{"formula": "β-HGaO2", "sg": "Pmn21", "xc": "PBE0@PBE", "calculated lowest direct bandgap [eV]": 5.361, "measured": "HGaO2 (α, Pnma): optical gap = 5.27 eV (direct allowed transition, sol-gel dip-coated film on quartz, UV-VIS absorption)"}
{"formula": "4H-SiC", "sg": "P6_3mc", "case": "+2% biaxial strain in the (0001) plane", "xc": "PBEsol", "calculated lowest direct bandgap [eV]": 3.190, "measured": "unstrained SiC (3C, F-43m): smallest direct gap = 6.0 eV (298 K)"}
{"formula": "Ge3Hf3N8", "sg": "R3", "xc": "HSE06@PBE", "calculated lowest direct bandgap [eV]": 2.323}
{"formula": "ZrCe3O8", "sg": "C2/m", "case": "at 5 GPa", "xc": "PBEsol", "calculated lowest direct bandgap [eV]": 2.114}
{"formula": "TaO2F", "sg": "P4/mmm", "xc": "r2SCAN", "calculated lowest direct bandgap [eV]": 2.551, "measured": "TaO2F (Pm-3m): optical gap = 4.1 eV (powder, diffuse reflectance)"}
{"formula": "Zn2CdMg3S6", "sg": "P3m1", "xc": "HSE06@PBE", "calculated lowest direct bandgap [eV]": 2.866}
{"formula": "VAgK2Te4", "sg": "Fddd", "xc": "AM05", "calculated lowest direct bandgap [eV]": 0.687}
{"formula": "Ti2SrBaO6", "sg": "Fm-3m", "case": "+1.5% biaxial strain in the (001) plane", "xc": "HSE06", "calculated lowest direct bandgap [eV]": 3.103, "measured": "Ti2SrBaO6 (alloy, Pm-3m): smallest direct gap = 3.96 eV (film, optical transmittance)"}
{"formula": "LaH2F", "sg": "P6/mmm", "case": "-1% uniaxial strain along [11-20]", "xc": "PBE", "calculated lowest direct bandgap [eV]": 2.330}
{"formula": "Ga4As3Sb", "sg": "R3m", "case": "-2.4% biaxial strain in the (0001) plane", "xc": "HSE06", "calculated lowest direct bandgap [eV]": 0.504, "measured": "GaAs0.75Sb0.25 (alloy, F-43m): band gap = 1.08 eV (film, 300 K, photoemission)"}
{"formula": "Sc3LaO6", "sg": "P3m1", "xc": "PBE", "calculated lowest direct bandgap [eV]": 3.579}
{"formula": "TiZrHf2O8", "sg": "C222", "case": "+3.6% biaxial strain in the (001) plane", "xc": "GW (G0W0@PBEsol)", "calculated lowest direct bandgap [eV]": 4.929}
{"formula": "BN", "sg": "P-6m2", "case": "+4.5% biaxial strain in the (0001) plane", "xc": "r2SCAN+rVV10", "calculated lowest direct bandgap [eV]": 4.694, "measured": "BN (hexagonal (h-BN), P63/mmc): smallest direct gap = 6.4 eV (film, 300 K, photocurrent spectroscopy)"}
{"formula": "LiZnAlF6", "sg": "P312", "xc": "GW (G0W0@PBEsol)", "calculated lowest direct bandgap [eV]": 10.33}
{"formula": "Ge4SSe2Te", "sg": "Pm", "case": "+1% biaxial strain in the (001) plane", "xc": "HSE06@PBE", "calculated lowest direct bandgap [eV]": 1.175}
{"formula": "Al2In2HgCdO8", "sg": "Pm", "case": "-2.4% biaxial strain in the (001) plane, other dimensions held", "xc": "AM05", "calculated lowest direct bandgap [eV]": 0.645}